## rutile-type WO₂
DFT-PBEsol results
volume per atom: 11 Å^3/atom
expt.: WO2 (P21/c): volume 11.09 Å³/atom (diffraction)

## VPtTe₄ (space group P2/m), +4.5% shear strain between [100] and [010]
optB88-vdW results
average DOS within approximately ±0.2 eV of the Fermi level: 0.617 states/eV per atom
spin polarization near the Fermi level: 48.96 %
highest spin magnetic moment among all atomic sites: 1.840 μB

## ZnS (space group P6₃mc), at 12 GPa, started as wurtzite
Stillinger-Weber (force field) results
volume per atom: 18 Å^3/atom
expt.: ZnS (P63mc) at ambient pressure: volume 19.81 Å³/atom (diffraction)

## PI₃ (space group P6₃)
rev-vdW-DF2 results
lowest optical-branch frequency at the BZ center (negative for an imaginary mode): 32.99 cm^-1

## Cs₂AgSbBr₆ (space group P4/mmm), P4/mmm order with 33% unlike pairs
DFT-PBEsol results
volume per atom: 35 Å^3/atom

## zinc-blende AlP (space group F4̄3m), on the lattice of GaP
WC results
effective mass of electrons: 0.32 m_0

## tetragonal zircon BiVO₄ (space group I4₁/amd), +2.4% uniaxial strain along [110], other dimensions held
DFT-PBE results
remark: without LO-TO splitting
highest phonon wavenumber at q = 0 (without LO–TO splitting): 822 cm^-1
expt.: unstrained BiVO4 (I41/amd): highest zone-centre phonon 858 cm⁻¹ (Raman)

## MnFe2CoNi2 (space group P2/m)
DFT-PBEsol results
average DOS within approximately ±0.2 eV of the Fermi level: 0.753 states/eV per atom
spin polarization near the Fermi level: -44.94 %
highest spin magnetic moment among all atomic sites: 3.103 μB

## CoNi4Al5 (space group P4/mmm), +1% uniaxial strain along [100]
EAM (force field) results
strain energy Es: 0.334 meV per atom
uniaxial stress σ (positive in tension): 0.932 GPa

## Pb₃GeS₄ (space group P4/mmm)
DFT (LDA) results
bulk modulus: 67 GPa

## Al₄B₄N₇As (space group Pmm2)
HSE06@PBE results
calculated smallest direct gap: 2.164 eV

## TaNbO₄ (space group Cmmm)
DFT (r2SCAN) results
maximum first-shell Nb–neighbour separation r_max: 2.088 Å